First-principles data

The (110) face of PbCl2 (Fm-3m, #225) (4.9 Å film) was studied in HSE, where its ionization potential (IP) equals 7.5 eV.

Within GGA-PBE, HfSiO4 (F-43m) is found to have a V/N of 24 Å3/atom. When HfSiO4 (I41/amd) is measured, the volume is 10.73 Å³/atom (diffraction).

Within GGA-PBE, Ga2In2AsPSb2 (Pm, #6) is found to have an energy of mixing ΔE_mix (reference states: GaInAsSb and GaInPSb, both in space group P3m1) of 0.312 meV per atom.

A sheet of WSSe (R3m, #160) (2 layers) was studied in LDA, where its energy of cleavage equals 0.2 J/m2.

Within GGA-PBEsol, the (010) face of HfNiGeSi (P21/m, #11) (5.5 Å film) is found to have an E_surf of 1.8 J/m2.

Within WC, the (110) face of rock-salt NaCl (14.1 Å film) (remark: doubtful: it includes the strain energy of another functional's geometry) is found to have an E_surf of 0.3 J/m2. Experiment gives NaCl (Fm-3m) a surface energy of 0.3 J/m² (experimental).

Within PBE+D3(BJ), SnGeSeS3 (P1, #1) is found to have an average electron effective mass of 0.31 m0.

V_Si^{×} (site 2 of 5) in GeSi5 (Cmc21, #36) (36-atom cell, Ge-rich) was studied in GGA-PBEsol (remark: doubtful: it includes the strain energy of another functional's geometry), where its ΔE_f equals 3.6 eV.

Within GGA-PBE, the (110) face of CsKF2 (P4/mmm, #123) (8.8 Å film) is found to have a calculated band gap E_g of 4.4 eV.

Within r²SCAN, a (010) film of TiSi (about 8 Å thick, with Ta for the outermost Ti) is found to have a workfunction of 3.9 eV.

Within GGA-PBEsol, the (010) face of Mg2Hg2ZnTe5 (Cm, #8) (4.5 Å film) is found to have an EA of 3.5 eV.

Pb substituting for Sc in Sc2InAlN4 (C2/m) (1 in 8) was studied in MACE-MPA-0 (machine-learned potential), where its ΔE_sub equals 7.0 eV.

Within PBE0@PBE, the (010) face of SiGe (Cm, #8) (3.9 Å film, hydrogen-capped) is found to have an ionization potential (IP) of 5.8 eV.

W_i^{×} in orthorhombic W2C (24-atom cell, W-rich) was studied in r²SCAN (remark: doubtful: it includes the strain energy of another functional's geometry), where its ΔE_f equals 8.3 eV.

Within PBEsol+D3, a sheet of Cd2PCl (P3m1, #156) (3 layers) is found to have an energy of cleavage of 0.5 J/m2.

The (0001) face of 2H-Ag (9.4 Å film) was studied in PET-MAD-S 1.6 (machine-learned potential), where its E_surf equals 0.9 J/m2. In the lab, Ag (Fm-3m) shows a mean surface energy of 1.14 J/m².

The (010) surface of CuGaSeTe (Cc) (4.2 Å film) was studied in RPBE, where its calculated E_g^dir equals 1.711 eV. In experiments on CuGaSeTe (I-42d), the band gap is 1.5 eV (film, optical transmittance and reflectance).

Pb5SeTe4 (R-3m, #166) was studied in GGA-PBEsol (remark: doubtful), where its hole effective mass m_h* harmonically averaged over directions equals 0.106 m0.

A sheet of 1T-HfSe2 (P-3m1, #164) (1 layer) was studied in GGA-PBE, where its calculated band gap E_g equals 0.5 eV. Experimentally, bulk HfSe2 (P-3m1) has a band gap of 1.0 eV (295 K, scanning tunnelling spectroscopy).

Within LDA, TaNbAsP (Imm2, #44) (remark: doubtful: it includes the strain energy of another functional's geometry) is found to have a formation energy of -0.9 eV/atom.

Within PET-OMat-S (machine-learned potential), V_Ge^{×} in WGeSi (I4mm, #107) (27-atom cell, from the pure elements) is found to have a ΔE_f of 1.7 eV.

A sheet of Sb4Se3Te3 (Cm, #8) (3 layers) was studied in LDA, where its energy of cleavage equals 0.3 J/m2.

In2SiGeO7 (Cm) was studied in MACE-MPA-0 (machine-learned potential), where its B_0 equals 129 GPa.

Within LDA, V_Y^{×} in YAl2Ge2 (P-3m1, #164) (30-atom cell, from the pure elements) (remark: doubtful: it includes the strain energy of another functional's geometry) is found to have a ΔE_f of 2.9 eV.